Simulation summary

tetragonal CaCo₂As₂ (space group I4/mmm, No. 139) | DFT-PBEsol | net moment: 0.2 μB per atom
rhombohedral LiAsF₆ (space group R3̄, No. 148) | DFT (LDA) | calculated widest gap near the Fermi level: 5.535 eV | calculated gap between filled and empty levels: 5.535 eV
trigonal Mg₂CdZnO₄ (space group P3m1, No. 156), (112̄0)-oriented surface, t_film = 8.4 Å | MACE-MPA-0 (machine-learned potential) | surface energy: 1.0 J/m²
NaLiSe2 (space group P3m1) | revPBE | mean electron mass: 0.21 electron masses
Hf2S3O (space group P21), (001) surface, 13.1 Å film | HSE06@PBE | electron affinity: 3.4 eV
rhombohedral SrSbSe₃ (space group R3̄, No. 148), 2D form, 2-layer | PBE+D3(BJ) | cleavage energy: 0.3 J/m²
L12 Fe₃Pt | PET-OMat-S (machine-learned potential) | volume: 13 Å³ per atom [observed: volume 12.97 Å³/atom (diffraction)]
PaSb₂, thin film exposing the (100) face, about 9 Å thick, with phosphorus in place of the outermost antimony | DFT-r2SCAN | ionization potential: 4.4 eV
HfZrO4 (space group P21), (001) surface, 10.4 Å film | PBE0@PBE | calculated band gap: 5.2 eV
Zr2S2TeSe, sheet | DFT-PBEsol | ionization potential: 5.4 eV
trigonal InGaNAs (space group P3m1, No. 156), (112̄0)-oriented surface, t_film = 3.7 Å | DFT-PBE | electron affinity: 3.8 eV
Sr2SnTiO6 (space group P4/mmm) | rigid-ion Morse (force field) | bulk modulus: 162 GPa